Relaxed structures from a DFT study of interstitial O in GaN (P63mc)

They can include metastable forms and reference structures, such as a clean host or a free molecule. Learned potentials proposed many of the starting structures, and made any amorphous part.

A periodic cell (Ga36N36O, charge +2), relaxed in HSE06 with forces of up to 0.18 eV/Å left:
73
Lattice="9.5516 0 0 4.7758 8.2719 0 0 0 10.3689" pbc="T T T"
O 9.947 1.464 1.535
N 3.223 1.844 1.929
N 6.295 1.858 1.927
N 4.771 4.614 1.949
N 7.954 4.57 1.936
N 11.151 4.579 1.948
N 6.401 7.309 1.934
N 9.564 7.336 1.949
N 12.742 7.367 1.946
N 9.14 2.057 2.273
Ga 4.781 0.908 2.581
Ga 3.2 3.68 2.597
Ga 6.342 3.684 2.595
Ga 4.777 6.438 2.599
Ga 7.994 6.405 2.589
Ga 11.163 6.422 2.583
Ga 1.935 0.735 2.696
Ga 7.672 0.818 2.691
Ga 9.568 3.922 2.748
N 1.607 0.922 4.547
N 4.785 0.917 4.53
N 3.196 3.683 4.539
N 6.376 3.685 4.538
N 4.788 6.44 4.539
N 7.974 6.437 4.53
N 11.16 6.441 4.531
N 7.951 0.921 4.585
N 9.567 3.721 4.637
Ga 3.221 1.863 5.192
Ga 6.343 1.867 5.202
Ga 9.558 1.853 5.187
Ga 4.785 4.602 5.187
Ga 7.937 4.617 5.216
Ga 11.191 4.623 5.218
Ga 6.376 7.326 5.19
Ga 12.751 7.329 5.197
Ga 9.568 7.353 5.186
N 3.212 1.844 7.119
N 6.359 1.845 7.132
N 4.783 4.594 7.137
N 7.952 4.597 7.145
N 11.171 4.602 7.147
N 6.383 7.322 7.12
N 9.564 7.342 7.134
N 12.744 7.332 7.133
N 9.564 1.827 7.154
Ga 1.653 0.882 7.681
Ga 7.924 0.892 7.707
Ga 9.563 3.715 7.71
Ga 4.784 0.905 7.769
Ga 3.202 3.675 7.781
Ga 6.366 3.678 7.782
Ga 4.786 6.424 7.776
Ga 7.978 6.428 7.778
Ga 11.152 6.431 7.788
N 1.666 0.877 9.639
N 4.792 0.905 9.716
N 7.947 0.908 9.683
N 3.201 3.67 9.734
N 6.376 3.675 9.732
N 9.571 3.677 9.691
N 4.79 6.438 9.732
N 7.988 6.417 9.729
N 11.163 6.424 9.74
Ga 9.591 1.802 9.845
Ga 3.212 1.835 10.334
Ga 6.365 1.841 10.339
Ga 7.973 4.578 10.338
Ga 6.394 7.331 10.33
Ga 4.787 4.598 10.365
Ga 11.162 4.582 10.351
Ga 9.572 7.345 10.357
Ga 12.752 7.352 10.352

A periodic cell (Ga36N36O, charge +2, net moment 2 μB), relaxed in HSE06 with forces of up to 0.26 eV/Å left:
73
Lattice="9.5516 0 0 4.7758 8.2719 0 0 0 10.3689" pbc="T T T"
O 9.97 1.51 1.525
N 3.216 1.838 1.927
N 6.344 1.849 1.937
N 4.766 4.593 1.95
N 7.935 4.619 1.937
N 11.144 4.583 1.942
N 6.387 7.306 1.931
N 9.566 7.344 1.95
N 12.75 7.361 1.95
N 9.149 2.079 2.265
Ga 4.785 0.913 2.58
Ga 3.191 3.672 2.598
Ga 6.351 3.688 2.598
Ga 4.782 6.419 2.598
Ga 7.975 6.43 2.586
Ga 11.16 6.428 2.583
Ga 1.909 0.728 2.689
Ga 7.668 0.776 2.746
Ga 9.531 4.005 2.729
N 1.597 0.914 4.543
N 4.782 0.915 4.526
N 3.193 3.679 4.537
N 6.375 3.68 4.541
N 4.785 6.431 4.539
N 7.971 6.438 4.53
N 11.154 6.433 4.531
N 7.936 0.901 4.613
N 9.556 3.711 4.6
Ga 9.549 1.843 5.176
Ga 3.213 1.856 5.185
Ga 6.339 1.862 5.213
Ga 4.782 4.595 5.189
Ga 7.93 4.616 5.216
Ga 11.185 4.613 5.208
Ga 6.371 7.321 5.193
Ga 12.747 7.312 5.213
Ga 9.564 7.353 5.187
N 3.215 1.84 7.112
N 6.363 1.844 7.14
N 9.568 1.83 7.145
N 4.784 4.589 7.138
N 7.953 4.596 7.144
N 11.168 4.598 7.139
N 6.381 7.318 7.119
N 9.566 7.345 7.133
N 12.746 7.325 7.142
Ga 1.656 0.879 7.68
Ga 7.933 0.89 7.708
Ga 9.562 3.713 7.712
Ga 4.788 0.907 7.773
Ga 3.201 3.67 7.776
Ga 6.367 3.675 7.786
Ga 4.787 6.418 7.781
Ga 7.979 6.43 7.776
Ga 11.151 6.429 7.786
N 1.675 0.875 9.628
N 4.806 0.91 9.723
N 7.968 0.909 9.685
N 3.199 3.669 9.73
N 6.383 3.673 9.738
N 9.57 3.688 9.693
N 4.794 6.431 9.735
N 7.991 6.423 9.725
N 11.168 6.429 9.738
Ga 9.609 1.813 9.859
Ga 3.217 1.831 10.327
Ga 6.388 1.838 10.339
Ga 7.971 4.59 10.343
Ga 11.165 4.59 10.343
Ga 6.396 7.333 10.331
Ga 12.758 7.354 10.349
Ga 4.788 4.592 10.366
Ga 9.576 7.349 10.356

A periodic cell (Ga36N36O, charge +2), relaxed in DD-RSH-CAM with forces of up to 0.29 eV/Å left:
73
Lattice="9.5516 0 0 4.7758 8.2719 0 0 0 10.3689" pbc="T T T"
O 9.938 1.484 1.534
N 3.22 1.844 1.929
N 6.304 1.856 1.929
N 7.953 4.574 1.938
N 11.151 4.58 1.948
N 6.399 7.311 1.934
N 12.744 7.366 1.947
N 4.771 4.611 1.95
N 9.564 7.337 1.95
N 9.146 2.058 2.27
Ga 4.781 0.91 2.578
Ga 3.199 3.68 2.597
Ga 6.345 3.684 2.596
Ga 4.779 6.436 2.598
Ga 7.989 6.408 2.584
Ga 11.164 6.423 2.58
Ga 1.931 0.734 2.694
Ga 7.672 0.81 2.702
Ga 9.564 3.936 2.748
N 1.605 0.922 4.547
N 4.785 0.917 4.529
N 3.197 3.682 4.54
N 6.376 3.684 4.541
N 4.788 6.438 4.54
N 7.975 6.436 4.529
N 11.159 6.439 4.53
N 7.95 0.918 4.592
N 9.567 3.717 4.634
Ga 9.557 1.85 5.191
Ga 3.22 1.862 5.19
Ga 6.343 1.865 5.205
Ga 4.785 4.601 5.187
Ga 7.937 4.616 5.215
Ga 11.19 4.621 5.217
Ga 6.376 7.324 5.189
Ga 12.75 7.326 5.2
Ga 9.568 7.353 5.184
N 3.212 1.843 7.118
N 6.358 1.844 7.135
N 4.783 4.593 7.139
N 7.951 4.597 7.145
N 11.172 4.601 7.147
N 6.383 7.321 7.119
N 9.564 7.342 7.134
N 12.743 7.33 7.135
N 9.564 1.827 7.16
Ga 1.655 0.881 7.681
Ga 7.924 0.891 7.706
Ga 9.563 3.717 7.708
Ga 4.784 0.905 7.769
Ga 3.202 3.674 7.78
Ga 6.366 3.678 7.782
Ga 4.787 6.424 7.776
Ga 7.977 6.428 7.776
Ga 11.152 6.431 7.787
N 1.666 0.877 9.638
N 4.794 0.906 9.719
N 7.95 0.908 9.683
N 3.201 3.67 9.735
N 6.378 3.675 9.735
N 9.571 3.68 9.689
N 4.791 6.437 9.733
N 7.988 6.417 9.729
N 11.164 6.426 9.741
Ga 9.593 1.804 9.834
Ga 3.212 1.834 10.331
Ga 6.367 1.841 10.339
Ga 7.973 4.579 10.338
Ga 11.162 4.583 10.349
Ga 6.394 7.331 10.328
Ga 4.787 4.598 10.365
Ga 9.571 7.345 10.357
Ga 12.753 7.353 10.35

A periodic cell (Ga36N36O, charge +2, net moment 2 μB), relaxed in DD-RSH-CAM with forces of up to 0.27 eV/Å left:
73
Lattice="9.5516 0 0 4.7758 8.2719 0 0 0 10.3689" pbc="T T T"
O 9.97 1.518 1.52
N 3.214 1.838 1.927
N 6.347 1.848 1.939
N 7.938 4.618 1.939
N 11.145 4.583 1.943
N 6.385 7.309 1.931
N 4.768 4.591 1.952
N 9.564 7.345 1.951
N 12.75 7.359 1.95
N 9.163 2.073 2.257
Ga 4.784 0.915 2.577
Ga 3.191 3.672 2.598
Ga 6.353 3.686 2.598
Ga 4.783 6.418 2.598
Ga 7.971 6.43 2.582
Ga 11.16 6.428 2.581
Ga 1.905 0.73 2.687
Ga 7.666 0.772 2.748
Ga 9.532 4.011 2.733
N 1.597 0.915 4.543
N 4.783 0.916 4.526
N 3.193 3.679 4.539
N 6.375 3.68 4.543
N 4.785 6.431 4.54
N 7.971 6.438 4.53
N 11.154 6.434 4.53
N 7.938 0.901 4.613
N 9.556 3.711 4.602
Ga 9.549 1.843 5.179
Ga 3.214 1.856 5.183
Ga 6.339 1.861 5.213
Ga 4.783 4.595 5.189
Ga 7.931 4.616 5.217
Ga 11.185 4.613 5.208
Ga 6.371 7.321 5.192
Ga 12.747 7.312 5.213
Ga 9.564 7.353 5.186
N 3.215 1.84 7.112
N 6.362 1.843 7.141
N 4.784 4.588 7.139
N 7.952 4.596 7.145
N 11.168 4.598 7.14
N 6.38 7.318 7.119
N 9.565 7.345 7.134
N 12.745 7.324 7.143
N 9.568 1.83 7.151
Ga 1.657 0.878 7.68
Ga 7.931 0.889 7.707
Ga 9.562 3.715 7.712
Ga 4.788 0.907 7.773
Ga 3.201 3.67 7.775
Ga 6.367 3.675 7.787
Ga 4.787 6.418 7.78
Ga 7.978 6.43 7.775
Ga 11.151 6.429 7.786
N 1.674 0.875 9.628
N 4.806 0.911 9.724
N 7.968 0.908 9.684
N 3.2 3.669 9.731
N 6.383 3.673 9.74
N 9.57 3.688 9.692
N 4.794 6.431 9.736
N 7.991 6.423 9.726
N 11.167 6.429 9.739
Ga 9.607 1.812 9.85
Ga 3.216 1.83 10.325
Ga 6.388 1.837 10.34
Ga 7.971 4.59 10.344
Ga 11.164 4.589 10.343
Ga 6.395 7.333 10.329
Ga 12.758 7.353 10.348
Ga 4.788 4.592 10.366
Ga 9.575 7.348 10.356

A periodic cell (Ga36N36O, charge +1, net moment 1 μB), relaxed in DD-RSH-CAM with forces of up to 0.79 eV/Å left:
73
Lattice="9.5516 0 0 4.7758 8.2719 0 0 0 10.3689" pbc="T T T"
Ga 4.782 4.599 0.009
Ga 7.964 4.587 0
Ga 6.362 7.36 -0.001
Ga 9.548 7.351 0.002
O 9.048 1.56 1.472
N 6.318 1.842 1.94
N 12.717 7.308 1.94
N 3.227 1.852 1.955
N 4.795 4.605 1.96
N 7.971 4.588 1.963
N 11.179 4.626 1.954
N 9.546 7.348 1.962
N 6.368 7.363 1.962
N 9.962 2.075 2.308
Ga 7.716 0.778 2.633
Ga 4.768 0.915 2.596
Ga 3.208 3.69 2.603
Ga 6.371 3.675 2.601
Ga 4.778 6.435 2.601
Ga 7.954 6.43 2.596
Ga 11.138 6.429 2.596
Ga 1.809 0.831 2.718
Ga 9.586 3.909 2.721
N 4.792 0.922 4.546
N 7.981 0.932 4.523
N 6.383 3.689 4.548
N 4.794 6.44 4.548
N 7.97 6.441 4.547
N 11.153 6.448 4.545
N 1.644 0.907 4.629
N 3.197 3.685 4.554
N 9.568 3.729 4.631
Ga 3.227 1.86 5.223
Ga 6.367 1.86 5.181
Ga 9.582 1.857 5.178
Ga 4.788 4.603 5.194
Ga 7.95 4.62 5.22
Ga 11.184 4.624 5.224
Ga 6.383 7.333 5.219
Ga 12.754 7.342 5.18
Ga 9.559 7.358 5.196
N 6.347 1.847 7.114
N 9.545 1.833 7.148
N 4.779 4.596 7.147
N 9.548 7.349 7.146
N 12.734 7.329 7.113
N 3.197 1.849 7.159
N 7.946 4.604 7.158
N 11.161 4.601 7.159
N 6.368 7.335 7.157
Ga 1.617 0.904 7.733
Ga 7.914 0.892 7.693
Ga 9.552 3.705 7.733
Ga 4.776 0.913 7.783
Ga 3.194 3.682 7.798
Ga 6.364 3.675 7.786
Ga 4.773 6.429 7.785
Ga 7.961 6.434 7.8
Ga 11.14 6.436 7.783
N 7.884 0.876 9.623
N 1.598 0.917 9.705
N 4.761 0.913 9.732
N 3.189 3.679 9.749
N 6.371 3.673 9.741
N 9.553 3.685 9.704
N 4.774 6.438 9.74
N 11.131 6.424 9.732
N 7.955 6.43 9.751
Ga 9.498 1.808 9.984
Ga 6.351 1.832 10.346
Ga 12.722 7.342 10.346
Ga 3.182 1.843 10.367
Ga 11.146 4.592 10.367

A periodic cell (Ga36N36O), relaxed in DD-RSH-CAM with forces of up to 0.55 eV/Å left:
73
Lattice="9.5516 0 0 4.7758 8.2719 0 0 0 10.3689" pbc="T T T"
Ga 3.195 1.845 0.003
Ga 6.403 1.827 0.007
Ga 4.795 4.604 0.014
Ga 7.985 4.585 0.009
Ga 11.155 4.6 0.002
Ga 6.375 7.371 0.005
Ga 9.561 7.357 0.011
Ga 12.744 7.386 0.001
O 8.99 1.574 1.248
N 3.201 1.843 1.958
N 6.349 1.831 1.975
N 4.79 4.602 1.963
N 7.982 4.589 1.968
N 11.159 4.609 1.958
N 12.73 7.345 1.969
N 6.375 7.368 1.964
N 9.551 7.35 1.965
N 9.66 1.902 2.481
Ga 4.773 0.919 2.597
Ga 3.196 3.682 2.598
Ga 6.379 3.672 2.595
Ga 4.78 6.441 2.595
Ga 7.962 6.432 2.596
Ga 11.148 6.435 2.593
Ga 1.692 0.89 2.689
Ga 7.878 0.873 2.682
Ga 9.582 3.779 2.701
N 4.775 0.918 4.549
N 6.379 3.686 4.548
N 4.79 6.439 4.548
N 7.968 6.44 4.55
N 11.144 6.437 4.545
N 1.636 0.913 4.632
N 7.93 0.904 4.628
N 3.199 3.686 4.553
N 9.569 3.724 4.642
Ga 9.556 1.843 5.162
Ga 3.214 1.855 5.211
Ga 6.343 1.855 5.19
Ga 4.79 4.604 5.192
Ga 7.953 4.615 5.208
Ga 11.176 4.618 5.213
Ga 6.381 7.341 5.205
Ga 12.738 7.326 5.189
Ga 9.558 7.357 5.197
N 6.335 1.859 7.122
N 7.945 4.609 7.149
N 6.374 7.332 7.147
N 12.74 7.312 7.12
N 9.554 1.837 7.152
N 3.209 1.854 7.151
N 4.786 4.599 7.151
N 11.174 4.608 7.151
N 9.556 7.353 7.155
Ga 1.632 0.903 7.712
Ga 7.911 0.889 7.657
Ga 9.56 3.718 7.708
Ga 4.782 0.921 7.801
Ga 3.2 3.684 7.797
Ga 6.37 3.677 7.796
Ga 4.779 6.433 7.794
Ga 7.965 6.435 7.803
Ga 11.15 6.437 7.8
N 7.888 0.875 9.562
N 1.637 0.914 9.672
N 3.202 3.685 9.749
N 9.574 3.719 9.664
N 4.785 6.447 9.748
N 11.153 6.437 9.749
N 4.785 0.924 9.75
N 6.387 3.674 9.75
N 7.967 6.434 9.753
Ga 9.534 1.827 9.915

A periodic cell (Ga36N36O, charge -1, net moment 1 μB), relaxed in DD-RSH-CAM with forces of up to 0.28 eV/Å left:
73
Lattice="9.5516 0 0 4.7758 8.2719 0 0 0 10.3689" pbc="T T T"
Ga 7.976 4.591 0.002
Ga 11.15 4.592 0.005
Ga 9.563 7.348 0.003
Ga 12.81 7.327 0.041
Ga 9.614 1.776 0.052
O 4.875 8.199 0.824
N 3.178 1.845 1.945
N 4.769 4.609 1.942
N 6.367 1.84 1.954
N 7.944 4.617 1.96
N 11.128 4.603 1.963
N 12.607 7.305 2.046
N 9.523 7.356 1.961
N 9.538 1.964 2.052
N 6.393 7.349 2.051
Ga 4.771 0.923 2.581
Ga 7.974 0.911 2.576
Ga 1.564 0.953 2.595
Ga 3.172 3.689 2.572
Ga 6.362 3.684 2.579
Ga 9.536 3.739 2.639
Ga 7.967 6.43 2.613
Ga 11.077 6.416 2.64
Ga 4.733 6.463 2.578
N 4.784 0.92 4.539
N 7.963 0.925 4.545
N 3.177 3.689 4.529
N 6.377 3.68 4.537
N 4.767 6.437 4.548
N 1.597 0.94 4.558
N 9.548 3.711 4.592
N 7.964 6.438 4.568
N 11.117 6.429 4.593
Ga 6.376 1.84 5.176
Ga 3.197 1.853 5.164
Ga 9.548 1.855 5.173
Ga 4.777 4.592 5.157
Ga 7.953 4.606 5.212
Ga 11.146 4.6 5.218
Ga 6.361 7.363 5.161
Ga 9.544 7.362 5.212
Ga 12.724 7.357 5.17
N 3.217 1.847 7.103
N 6.38 1.829 7.13
N 9.555 1.84 7.122
N 4.784 4.558 7.096
N 6.371 7.349 7.113
N 12.731 7.344 7.12
N 7.962 4.593 7.161
N 11.15 4.588 7.166
N 9.552 7.35 7.161
Ga 1.619 0.935 7.721
Ga 4.774 6.399 7.716
Ga 4.788 0.92 7.779
Ga 7.976 0.907 7.77
Ga 3.196 3.67 7.779
Ga 6.372 3.664 7.777
Ga 9.557 3.661 7.804
Ga 7.952 6.436 7.789
Ga 11.155 6.433 7.8
N 1.699 0.975 9.622
N 4.783 6.315 9.611
N 4.813 0.915 9.732
N 7.968 0.916 9.708
N 3.197 3.673 9.731
N 6.395 3.653 9.73
N 7.961 6.437 9.741
N 11.162 6.434 9.749
N 9.565 3.658 9.752
Ga 3.221 1.841 10.348
Ga 4.796 4.569 10.345
Ga 6.322 7.383 10.293
Ga 6.402 1.822 10.367

A periodic cell (Ga36N36O, charge -2), relaxed in DD-RSH-CAM with forces of up to 0.15 eV/Å left:
73
Lattice="9.5516 0 0 4.7758 8.2719 0 0 0 10.3689" pbc="T T T"
Ga 9.556 1.711 0.043
Ga 7.972 4.6 0.008
Ga 11.143 4.599 0.007
Ga 9.556 7.347 0.007
Ga 6.263 7.416 0.042
Ga 12.847 7.416 0.036
O 4.776 8.267 0.778
N 3.182 1.834 1.942
N 6.377 1.833 1.942
N 4.778 4.603 1.943
N 7.969 4.597 1.971
N 11.14 4.596 1.97
N 9.553 7.344 1.97
N 9.556 1.965 2.08
N 6.484 7.288 2.079
N 12.624 7.286 2.075
Ga 8.007 0.892 2.548
Ga 4.778 6.487 2.545
Ga 1.557 0.896 2.555
Ga 4.78 0.911 2.57
Ga 3.182 3.68 2.57
Ga 6.377 3.679 2.569
Ga 9.555 3.726 2.646
Ga 8.007 6.407 2.646
Ga 11.101 6.406 2.644
N 1.605 0.925 4.546
N 4.785 0.911 4.533
N 7.965 0.923 4.541
N 3.183 3.685 4.532
N 6.385 3.685 4.532
N 4.783 6.434 4.54
N 9.559 3.708 4.603
N 7.992 6.421 4.603
N 11.125 6.421 4.602
Ga 3.195 1.842 5.155
Ga 6.373 1.842 5.153
Ga 9.558 1.844 5.157
Ga 4.783 4.596 5.152
Ga 7.966 4.597 5.228
Ga 11.151 4.597 5.228
Ga 6.378 7.353 5.156
Ga 9.558 7.355 5.227
Ga 12.738 7.352 5.155
N 3.205 1.847 7.097
N 6.349 1.847 7.095
N 9.553 1.84 7.108
N 4.777 4.569 7.095
N 6.373 7.348 7.107
N 12.731 7.347 7.105
N 7.958 4.59 7.176
N 11.148 4.59 7.175
N 9.552 7.354 7.174
Ga 1.609 0.926 7.732
Ga 7.945 0.925 7.728
Ga 4.777 6.413 7.728
Ga 4.778 0.926 7.78
Ga 3.194 3.669 7.78
Ga 6.362 3.67 7.781
Ga 9.554 3.653 7.817
Ga 7.943 6.442 7.816
Ga 11.162 6.441 7.815
N 1.692 0.974 9.622
N 7.868 0.976 9.615
N 4.781 6.322 9.613
N 4.783 0.921 9.731
N 3.192 3.677 9.731
N 6.374 3.677 9.732
N 9.559 3.652 9.761
N 7.945 6.448 9.76
N 11.168 6.445 9.759
Ga 3.196 1.842 10.344
Ga 6.367 1.842 10.344
Ga 4.782 4.589 10.344

A periodic cell (Ga36N36O, charge +2, net moment 2 μB), relaxed in DD-RSH-CAM with forces of up to 0.27 eV/Å left:
73
Lattice="9.5516 0 0 4.7758 8.2719 0 0 0 10.3689" pbc="T T T"
O 9.998 1.575 1.526
N 3.221 1.837 1.926
N 6.342 1.845 1.937
N 7.938 4.614 1.936
N 11.147 4.58 1.946
N 6.385 7.313 1.925
N 9.565 7.342 1.949
N 12.749 7.356 1.946
N 4.77 4.595 1.952
N 9.153 2.068 2.278
Ga 4.782 0.913 2.576
Ga 3.196 3.67 2.597
Ga 6.355 3.682 2.597
Ga 4.784 6.422 2.597
Ga 7.968 6.431 2.578
Ga 11.162 6.423 2.577
Ga 1.896 0.74 2.675
Ga 7.656 0.764 2.748
Ga 9.533 4.019 2.744
N 1.597 0.919 4.537
N 4.782 0.916 4.525
N 3.192 3.677 4.539
N 6.377 3.676 4.543
N 4.783 6.431 4.539
N 7.97 6.438 4.527
N 11.157 6.432 4.529
N 7.935 0.9 4.614
N 9.558 3.715 4.61
Ga 9.548 1.843 5.175
Ga 3.213 1.854 5.185
Ga 6.337 1.859 5.215
Ga 4.784 4.593 5.186
Ga 7.93 4.618 5.216
Ga 11.186 4.612 5.215
Ga 6.37 7.324 5.186
Ga 12.747 7.313 5.216
Ga 9.564 7.351 5.18
N 3.213 1.839 7.114
N 6.362 1.841 7.143
N 9.565 1.828 7.144
N 4.784 4.586 7.138
N 7.952 4.594 7.143
N 11.168 4.596 7.145
N 6.38 7.321 7.114
N 9.565 7.342 7.13
N 12.745 7.325 7.145
Ga 1.651 0.881 7.682
Ga 7.935 0.892 7.712
Ga 9.56 3.708 7.713
Ga 4.786 0.905 7.77
Ga 3.201 3.669 7.777
Ga 6.368 3.674 7.786
Ga 4.789 6.418 7.776
Ga 7.976 6.429 7.771
Ga 11.15 6.428 7.786
N 1.672 0.876 9.63
N 4.806 0.907 9.721
N 7.97 0.907 9.69
N 3.201 3.669 9.733
N 6.383 3.673 9.739
N 9.571 3.686 9.691
N 4.795 6.429 9.732
N 7.99 6.421 9.721
N 11.165 6.427 9.74
Ga 9.609 1.812 9.884
Ga 3.218 1.829 10.325
Ga 6.386 1.837 10.34
Ga 7.973 4.588 10.34
Ga 11.163 4.586 10.344
Ga 6.396 7.332 10.324
Ga 12.758 7.349 10.344
Ga 4.789 4.591 10.367
Ga 9.572 7.346 10.355

A periodic cell (Ga36N36O, charge -2), relaxed in r2SCAN:
73
Lattice="9.5516 0 0 4.7758 8.2719 0 0 0 10.3689" pbc="T T T"
Ga 9.557 1.727 0.04
Ga 7.973 4.6 0.008
Ga 11.142 4.6 0.008
Ga 9.556 7.347 0.009
Ga 6.278 7.408 0.038
Ga 12.835 7.408 0.032
O 4.777 8.268 0.782
N 3.182 1.834 1.943
N 6.377 1.832 1.942
N 4.778 4.603 1.942
N 7.968 4.597 1.968
N 11.14 4.597 1.967
N 9.553 7.344 1.968
N 9.555 1.974 2.082
N 6.491 7.283 2.081
N 12.618 7.283 2.076
Ga 1.558 0.896 2.558
Ga 4.78 0.911 2.569
Ga 8.004 0.893 2.553
Ga 3.181 3.68 2.568
Ga 6.375 3.679 2.567
Ga 4.779 6.483 2.55
Ga 9.555 3.734 2.652
Ga 8.014 6.403 2.652
Ga 11.095 6.403 2.651
N 1.604 0.924 4.543
N 4.784 0.911 4.527
N 7.966 0.923 4.541
N 3.182 3.684 4.526
N 6.384 3.683 4.526
N 4.784 6.436 4.539
N 9.558 3.71 4.606
N 7.994 6.42 4.606
N 11.125 6.421 4.605
Ga 6.372 1.842 5.149
Ga 4.783 4.596 5.147
Ga 3.196 1.844 5.152
Ga 9.56 1.846 5.161
Ga 7.962 4.595 5.231
Ga 11.154 4.596 5.231
Ga 6.38 7.353 5.16
Ga 9.559 7.359 5.231
Ga 12.738 7.353 5.159
N 3.207 1.847 7.092
N 6.347 1.848 7.088
N 9.553 1.84 7.11
N 4.778 4.567 7.086
N 6.374 7.347 7.108
N 12.73 7.346 7.106
N 7.96 4.592 7.176
N 11.146 4.591 7.176
N 9.553 7.351 7.175
Ga 1.611 0.925 7.732
Ga 7.942 0.926 7.728
Ga 4.777 6.409 7.726
Ga 4.778 0.926 7.779
Ga 3.194 3.67 7.779
Ga 6.362 3.67 7.779
Ga 9.553 3.654 7.822
Ga 7.945 6.441 7.822
Ga 11.16 6.44 7.821
N 1.698 0.977 9.619
N 7.864 0.979 9.612
N 4.782 6.317 9.61
N 4.782 0.919 9.728
N 3.188 3.679 9.728
N 6.376 3.679 9.728
N 9.559 3.655 9.761
N 7.949 6.446 9.761
N 11.163 6.443 9.76
Ga 3.2 1.846 10.347
Ga 6.364 1.845 10.346
Ga 4.781 4.586 10.345
